Crystal, Symmetry, System, Functional, Remark, Result, experiment
Ag2CdGeSe3Te, Cm, "(010) surface, 8.4 Å film", GAM, -, IP 5.5 eV, -
Ti4Ta4W3, C2/m, "(110) surface, 13.4 Å film", HSE, doubtful: it includes the strain energy of another functional's geometry, surface energy γ 2.8 J/m², -
Sr2Pd, Pnma, "(001) surface, 9.6 Å film", r2SCAN+SOC, -, mean density of states in a window of roughly ±0.4 eV centred on EF 0.646 states/eV per atom, -
tetragonal La₂Au₄GaSi₃, "P4̄m2, No. 115", "Ge-on-Si substitution (Ge_Si) (4-fold site), 1/12 substitution", r2SCAN+rVV10, -, energy of substitution 0.0 eV, -
VSeSN3Cl2, P-1, -, rev-vdW-DF2, doubtful, effective mass of electrons 3.91 m_0, -
monoclinic ordered Mg₀.₂₅Cd₀.₂₅Zn₀.₅Se(010) surface, "Cm, No. 8", 4.1 Å thick film, HSE, -, conduction band minimum below the vacuum level 3.2 eV, -
rhombohedral YInSe₂(112̄0) surface, "R3m, No. 160", 4.0 Å thick film, LDA, -, conduction band minimum below the vacuum level 3.6 eV, -
monoclinic In₂Te₅, "C2/m, No. 12", "freestanding sheet, 3L", HISS, -, conduction band minimum below the vacuum level 3.9 eV, -
tetragonal Ir₈Co(100) surface, "I4/mmm, No. 139", 4.0 Å thick film, GGA-PBEsol, -, surface energy γ 3.3 J/m², -
monoclinic SrAgVO₄, "P2₁/m, No. 11", "Ti-on-vanadium substitution (Ti_V), 1/4 substitution", BEEF-vdW, doubtful: it includes the strain energy of another functional's geometry, energy of substitution 0.6 eV, -
cubic AgAl(001) surface, "Fd3̄m, No. 227", 6.0 Å thick film, HSE, -, computed Eg 0.0 eV, -
rhombohedral Y₃Zr₃TaN₈, "R3̄m, No. 166", "neutral Ta on the Zr site (Ta_Zr), supercell of 30 atoms", GGA-PBEsol, -, mean density of states in a window of roughly ±0.4 eV centred on EF 0.193 states/eV per atom, -
sulphotsumoite (Bi₃Te₂S), -, -, r2SCAN+D3(BJ), -, length of lattice vector a 4.321 angstrom; cell parameter along the c axis 23.89 angstrom, "a = 4.316, c = 23.43 Å (sulphotsumoite)"
hexagonal Zr₄C₂SbAs, "P6̄m2, No. 187", "Zn-on-As substitution (Zn_As), 1/4 substitution", r2SCAN-L, doubtful: it includes the strain energy of another functional's geometry, energy of substitution 2.2 eV, -
orthorhombic Ra₂PdO₃, "Immm, No. 71", -, LDA, -, mean density of states in a window of roughly ±0.2 eV centred on EF 0.215 states/eV per atom, -
monoclinic Pt₂Ni₅Ga₂(001) surface, "C2/m, No. 12", 11.0 Å thick film, HSE, -, computed Eg 0.0 eV, -
hexagonal ordered Ta₀.₅Nb₀.₅VN₂, "P6̄m2, No. 187", -, PBEsol+DMFT, -, highest long-lived on-site d-electron moment in the paramagnetic (PM) phase 0.120 Bohr magnetons; maximum equal-time d-shell moment 1.696 Bohr magnetons, -
tetragonal ordered InP₀.₂As₀.₈(110) surface, "I4/mmm, No. 139", 11.2 Å thick film, GGA-PBEsol, -, work function φ 4.6 eV, -
rock-salt ZrC, "Fm3̄m, No. 225", "S-on-C substitution (S_C), 1/16 substitution", PET-OMat-S (machine-learned potential), -, energy of substitution -1.4 eV, -
tetragonal Ba₃PdO₄, "I4/mmm, No. 139", -, r²SCAN, -, median photon energy of the optical transitions 6.719 eV, -
orthorhombic NaSi₆, "Cmcm, No. 63", -, GGA-PBEsol, -, length of lattice vector a 4.129 angstrom; cell length b 10.50 angstrom; cell parameter along the c axis 12.17 angstrom; density 2.410 g cm⁻³; mean nearest-neighbour distance 2.480 angstrom; mean separation ⟨d⟩ between silicon and its 4 closest neighbors 2.375 angstrom, "a = 4.081, b = 10.579, c = 12.275 Å (on the paper's own axes), density 2.395 g/cm³"
BaSr2Pd2, Cmc21, "(110) surface, 13.2 Å film", mBEEF, -, mean density of states in a window of roughly ±0.2 eV centred on EF 0.486 states/eV per atom, -
monoclinic La₃Co₂Ni₄, "C2/m, No. 12", -, HSE, -, computed Eg 0.0 eV, -
rhombohedral TiCoSi₄(112̄0) surface, "R3̄m, No. 166", 3.6 Å thick film, HSEsol, doubtful: it includes the strain energy of another functional's geometry, surface energy γ 1.8 J/m², -
trigonal PdAuSnBi(112̄0) surface, "P3m1, No. 156", 4.3 Å thick film, GGA-PBEsol, -, mean density of states in a window of roughly ±0.2 eV centred on EF 0.532 states/eV per atom, -
hexagonal ScMnGe(101̄0) surface, "P6̄2m, No. 189", 5.6 Å thick film, HSE, -, mean density of states in a window of roughly ±0.2 eV centred on EF 0.332 states/eV per atom; spin polarization near EF -5.54 %; maximum local spin moment 4.011 Bohr magnetons, -
cubic ZrBi(001) surface, "P2₁3, No. 198", 11.5 Å thick film, TASK, -, computed Eg 0.0 eV, -
monoclinic Sc₂Mn₃Zn₃Cd, "Cm, No. 8", -, HSE, doubtful: the cell isn't fully relaxed, computed Eg 0.0 eV, -
Ni3C, R-3c, "Al substituting for Ni, 16.7% Al", OFR2, -, mean density of states in a window of roughly ±0.4 eV centred on EF 0.387 states/eV per atom, -
monoclinic Mg₃LaRh₈, "Cm, No. 8", "neutral Mg on the Rh site (Mg_Rh) (site 4 of 4), 36-atom supercell, referenced to the pure elements", HSE, doubtful: it includes the strain energy of another functional's geometry, energy of formation -0.2 eV, -
cubic YRuGa₃, "Pm3̄m, No. 221", "Al-on-Ga substitution (Al_Ga) (14-fold site), 1/18 substitution", GGA-PBEsol, -, mean density of states in a window of roughly ±0.4 eV centred on EF 0.419 states/eV per atom, -
tetragonal BeSiSb₂(110) surface, "I4̄2d, No. 122", 8.2 Å thick film, TASK, -, computed minimum direct band gap 1.002 eV, -